DFT results

formula	symmetry	case	functional	remark	result	measured
LiAlC2O6	R-3	N substituting for O, 1 in 24	DFT-PBE	-	computed largest eigenvalue gap in the neighborhood of the Fermi level 2.682 eV; computed energy of the lowest unoccupied state relative to the highest occupied state 1.648 eV	-
zinc-blende SiGe	F-43m	neutral Ge interstitial, 32-atom cell	DFT-r2SCAN	-	computed largest eigenvalue gap in the neighborhood of the Fermi level 0.416 eV; computed energy of the lowest unoccupied state relative to the highest occupied state 0.416 eV	Si0.5Ge0.5 (alloy, amorphous): optical gap = 1.43 eV (film, hydrogenated a-Si,Ge:H, about 50 at.% Ge, magnetron sputtered, Tauc plot)
MoSSe	-	sheet	DFT-HSE06	-	computed largest eigenvalue gap in the neighborhood of the Fermi level 2.112 eV; computed energy of the lowest unoccupied state relative to the highest occupied state 2.112 eV	-
carborundum (SiC)	#36	nitrogen at the carbon position (site 1 of 2), biaxial ε∥ = -1% on (10-10), 25% N	revPBE	-	computed largest eigenvalue gap in the neighborhood of the Fermi level 1.543 eV; computed energy of the lowest unoccupied state relative to the highest occupied state 0.000 eV	undoped SiC (2H, P63mc): band gap = 3.2 eV
lead(II) titanate (PbTiO3)	#35	indium at the lead position, biaxial ε∥ = +1% on (110), 25% In	DFT-HSE06	doubtful	computed largest eigenvalue gap in the neighborhood of the Fermi level 1.165 eV	-
SnSSe	Cm	-	PBEsol+D3(BJ)	doubtful	computed largest eigenvalue gap in the neighborhood of the Fermi level 0.671 eV; computed energy of the lowest unoccupied state relative to the highest occupied state 0.671 eV	SnSSe (alloy, P-3m1): band gap = 1.59 eV (nanostructure, diffuse reflectance)
SnSi5C6	#8	neutral carbon self-interstitial, 24 atoms/cell	PBEsol+D3(BJ)	-	computed largest eigenvalue gap in the neighborhood of the Fermi level 0.383 eV; computed energy of the lowest unoccupied state relative to the highest occupied state 0.000 eV	-
ZrSiC2	P3m1	-	DFT-PBEsol	-	computed largest eigenvalue gap in the neighborhood of the Fermi level 0.384 eV; computed energy of the lowest unoccupied state relative to the highest occupied state 0.384 eV	-
Ti5SiN8	#82	gallium at the titanium position (site 1 of 2), site fraction 1/10	DFT-r2SCAN	-	computed largest eigenvalue gap in the neighborhood of the Fermi level 1.545 eV; computed energy of the lowest unoccupied state relative to the highest occupied state 0.000 eV	-
SnGe2SiO8	#3	-	DFT-HSE06	-	computed largest eigenvalue gap in the neighborhood of the Fermi level 4.161 eV; computed energy of the lowest unoccupied state relative to the highest occupied state 4.161 eV	-
In3GaAlAs5	Cm	neutral As vacancy (next to 1 Al and 3 In), 30-atom cell	PBE0	-	computed largest eigenvalue gap in the neighborhood of the Fermi level 0.202 eV; computed energy of the lowest unoccupied state relative to the highest occupied state 0.188 eV; maximum local spin moment 0.094 μ_B	-
WMoS3Se	-	Sc substituting for Mo in a sheet, 25% Sc	WC	doubtful: the moment doesn't fit the electron count, so bands are partly filled on this k-mesh	computed largest eigenvalue gap in the neighborhood of the Fermi level 0.846 eV; computed energy of the lowest unoccupied state relative to the highest occupied state 0.000 eV	-
cubic perovskite potassium trifluoromagnesate	-	-	mBJ	-	computed largest eigenvalue gap in the neighborhood of the Fermi level 10.80 eV; computed energy of the lowest unoccupied state relative to the highest occupied state 10.80 eV	-
GeSiO4	#4	neutral oxygen vacancy (site 3 of 4), 24 atoms/cell	WC	-	computed largest eigenvalue gap in the neighborhood of the Fermi level 4.485 eV; computed energy of the lowest unoccupied state relative to the highest occupied state 4.485 eV	-
MgScGaO4	#74	neutral oxygen vacancy (next to 2 Ga, 1 Mg and 1 Sc), 28 atoms/cell	HSEsol	-	computed largest eigenvalue gap in the neighborhood of the Fermi level 3.342 eV; computed energy of the lowest unoccupied state relative to the highest occupied state 3.342 eV	-
KNaH2	#123	strontium at the potassium position, 25% Sr doping	DFT-r2SCAN	-	computed largest eigenvalue gap in the neighborhood of the Fermi level 2.647 eV; computed energy of the lowest unoccupied state relative to the highest occupied state 0.000 eV	-
Sc3Al2N5	#12	neutral aluminum vacancy, 30 atoms/cell	PBE0	doubtful: the moment doesn't fit the electron count, so bands are partly filled on this k-mesh	computed largest eigenvalue gap in the neighborhood of the Fermi level 0.884 eV; computed energy of the lowest unoccupied state relative to the highest occupied state 0.000 eV; net spin magnetic moment per cell 1.25 μ_B; maximum local spin moment 0.431 μ_B	-
ScIn2AlN4	#111	mercury at the aluminum position, site fraction 1/4	DFT-PBE	-	computed largest eigenvalue gap in the neighborhood of the Fermi level 0.817 eV; computed energy of the lowest unoccupied state relative to the highest occupied state 0.000 eV	-
silver monoiodide (AgI)	#119	tellurium at the iodine position, +3% (001) epitaxial strain, dopant fraction 1/16	DFT-HSE06	-	computed largest eigenvalue gap in the neighborhood of the Fermi level 1.668 eV; computed energy of the lowest unoccupied state relative to the highest occupied state 0.380 eV; maximum local spin moment 0.280 μ_B	undoped AgI (phase not stated): band gap = 2.82 eV
In2GaAl3N6	#156	-	DFT-HSE06	-	computed largest eigenvalue gap in the neighborhood of the Fermi level 1.989 eV; computed energy of the lowest unoccupied state relative to the highest occupied state 1.989 eV	-
GaAl5N6	#146	carbon at the nitrogen position (site 4 of 4), 4.17% C doping	HSE06@PBE	-	computed largest eigenvalue gap in the neighborhood of the Fermi level 3.232 eV; computed energy of the lowest unoccupied state relative to the highest occupied state 1.420 eV; net spin magnetic moment per cell 1 μ_B; maximum local spin moment 0.178 μ_B	-
Pb3SSeTe	#156	aluminum at the lead position (next to 3 S and 3 Te), site fraction 1/12	DFT-PBEsol	-	computed largest eigenvalue gap in the neighborhood of the Fermi level 0.443 eV; computed energy of the lowest unoccupied state relative to the highest occupied state 0.000 eV	-
Cd4SeTe3	R3m	V substituting for Cd (site 1 of 4), 6.25% V	DFT-PBEsol	doubtful: the moment doesn't fit the electron count, so bands are partly filled on this k-mesh	computed largest eigenvalue gap in the neighborhood of the Fermi level 0.294 eV; computed energy of the lowest unoccupied state relative to the highest occupied state 0.000 eV	-
Al3SbAs2	#44	selenium at the antimony position, site fraction 1/5	DFT-PBEsol	-	computed largest eigenvalue gap in the neighborhood of the Fermi level 1.128 eV; computed energy of the lowest unoccupied state relative to the highest occupied state 0.000 eV	-